FeCoPdPtB4 (P1) (2 + 2 superlattice) was studied in SevenNet-0 (machine-learned potential) (remark: doubtful: it relaxed to a cell whose proportions differ from the given one's by over 8%), where its E_form equals -0.26 eV/atom.
Within PBEsol, C1 Mo2 N1 Ru1 Ti1 (No. 25) (2 + 2 superlattice) is found to have an E_form of -0.41 eV/atom.
Within r2SCAN+D4, a 2D sheet of ordered In₀.₅Ga₀.₅Te (two layers, parallel, Te over a hollow) (remark: doubtful) is found to have an electron affinity χ of 3.82 eV.
B4 Co1 Fe2 Ni1 (No. 25) (1 + 1 superlattice) was studied in PBEsol, where its Ni–neighbour distance averaged over the 7 closest atoms equals 2.121 Å.
Within PBE, MnFeCoNi2 (Pm) (1 + 1 superlattice) is found to have a DOS near E_F (about ±0.4 eV) of 1.231 states/eV per atom, a spin polarisation in the vicinity of the Fermi level of -29.75 % and a largest atomic spin magnetic moment of 3.126 μ_B.
Pt1 S1 Se1 Sn1 Te2 (No. 156) (1 + 1 superlattice) was studied in r²SCAN (remark: doubtful: it includes the strain energy of another functional's geometry), where its E_form equals -0.28 eV/atom.
Within SevenNet-0+D3(BJ) (machine-learned potential), Al2Ga2SbAs3 (R3m) is found to have a modulus of rigidity (Hill average) of 22.63 GPa, a Young's modulus (Voigt–Reuss–Hill average) of 60.32 GPa, a single-crystal elastic constant C11 of 94.67 GPa, a single-crystal elastic constant C12 of 43.92 GPa, a single-crystal elastic constant C13 of 40.33 GPa and a single-crystal elastic constant C33 of 102.5 GPa.
Within PET-OMat-S (machine-learned potential), Ge1 Ni4 Pt1 Si2 (No. 25) (1 + 1 superlattice) is found to have an E_form of -0.31 eV/atom.
When Hf0.5Ti0.5O2 (orthorhombic, Pbcn) is measured, the optical gap is 3.42 eV (film, annealed, indirect allowed transition, XPS Hf:Ti 0.38:0.62, optical absorption). ordered Hf₀.₅Ti₀.₅O₂ (No. 115) was studied in PBEsol, where its computed band gap equals 2.37 eV.
Cr1 Mo2 N4 V1 (No. 164) (1 + 1 superlattice) was studied in PBEsol (remark: doubtful), where its computed band gap equals 0.00 eV.
A sheet of ZrNBr was studied in r2SCAN+rVV10, where its computed band gap equals 1.93 eV.
A 2D sheet of Mo1 Se2 (two layers, turned 180°, Se over Mo) was studied in PBE+SOC, where its electron affinity χ equals 3.91 eV.
In experiments on WB2 (P63/mmc), the volume is 8.91 Å³/atom (diffraction). hP12-WB₂ (No. 194) was studied in PBEsol, where its average volume per atom equals 9.1 A^3/atom.
Within PBE, Ge1 Se1 Sn1 Te1 (No. 8) (4 + 4 superlattice) is found to have a density of 5.823 g/cm3, a mean NN distance of 2.827 Å, a lattice constant a of 7.679 Å, a b lattice parameter of 4.251 Å, a c lattice constant of 27.87 Å and a β (conventional cell) of 93.86 degrees.
S1 Se2 Te1 Zn4 (No. 6) (2 + 2 superlattice) was studied in SevenNet-l3i5 (machine-learned potential), where its E_form equals -0.64 eV/atom.
Within LDA, Cu2AlInO4 (P3m1) (1 + 1 superlattice) (remark: doubtful: it includes the strain energy of another functional's geometry) is found to have an E_form of -1.47 eV/atom.